{"formula": "Ga2SeS", "sg": "R3m, no. 160", "xc": "PBE+D3(BJ)", "remark": "without LO-TO splitting", "top zone-centre optical mode [cm-1]": 331, "measured": "GaSe0.5S0.5 (alloy, layered hexagonal, P63/mmc): highest zone-centre phonon = 340 cm⁻¹ (Raman spectroscopy)"}
{"formula": "GeSi3O8", "sg": "Cmmm", "xc": "PBEsol", "a-axis length [angstrom]": 5.988, "unit-cell edge length b [angstrom]": 6.034, "unit cell dimension c [angstrom]": 5.466, "calculated density [g/cm^3]": 4.790, "⟨d_NN⟩ [angstrom]": 1.781}
{"formula": "InGaCdO4", "sg": "R3m, no. 160", "xc": "CHGNet 0.3.0 (machine-learned potential)", "remark": "without LO-TO splitting", "top zone-centre optical mode [cm-1]": 535}
{"formula": "Ta3VO10", "sg": "Amm2", "case": "+4.5% shear strain between [001] and [100]", "xc": "HSE03", "computed band gap E_g [eV]": 3.05}
{"formula": "Ti3Ga", "sg": "I4/mmm", "xc": "r2SCAN", "remark": "doubtful: it includes the strain energy of another functional's geometry", "ΔE relative to P63/mmc [meV per atom]": 11.57}
{"formula": "tetragonal LaOBiS2", "case": "+0.75% strain applied along the [110] axis", "xc": "PBE+D3(BJ)", "remark": "doubtful", "directional harmonic mean hole mass ⟨1/m_h*⟩⁻¹ [m₀]": 1.669}
{"formula": "W4CoNi", "sg": "R-3m, no. 166", "xc": "PET-OMat-S (machine-learned potential)", "remark": "without LO-TO splitting", "top zone-centre optical mode [cm-1]": 227}
{"formula": "1T-SnSe2", "case": "+1.8% [1-100]/[0001] shear strain", "xc": "HSE06@PBE", "computed band gap E_g [eV]": 1.23, "measured": "unstrained SnSe2 (P-3m1): band gap = 1.02 eV"}
{"formula": "NbW3Si8", "sg": "Cmmm", "case": "+2% uniaxial strain along [010]", "xc": "PBEsol", "computed band gap E_g [eV]": 0.00}
{"formula": "RhCo3", "sg": "P21/m, no. 11", "case": "(100) plane strained biaxially by -1.5%", "xc": "LDA", "a-axis length [angstrom]": 5.959, "unit-cell edge length b [angstrom]": 2.490, "unit cell dimension c [angstrom]": 5.811, "calculated density [g/cm^3]": 10.79, "⟨d_NN⟩ [angstrom]": 2.398, "shortest Rh–X distance (X in the first shell) [angstrom]": 2.416}
{"formula": "Ti2Nb4Fe7", "sg": "R-3m, no. 166", "xc": "PBE", "maximum site-projected spin moment [μ_B]": 1.550}
{"formula": "WPb2", "sg": "P6422, no. 181", "xc": "PBE", "volume [Å3/atom]": 22.6}
{"formula": "GeSiCSn", "sg": "R3m, no. 160", "xc": "PBEsol", "volume [Å3/atom]": 18.4}
{"formula": "MoSiC2", "sg": "R3m, no. 160", "xc": "RPBE", "volume [Å3/atom]": 11.9}
{"formula": "Au3AsSe4", "sg": "I-42m, no. 121", "xc": "PET-OMat-S (machine-learned potential)", "volume [Å3/atom]": 26.5}
{"formula": "Sr2MgB2Se6", "sg": "C2/m, no. 12", "xc": "r2SCAN", "remark": "doubtful: it includes the strain energy of another functional's geometry", "formation energy [eV atom⁻¹]": -1.13}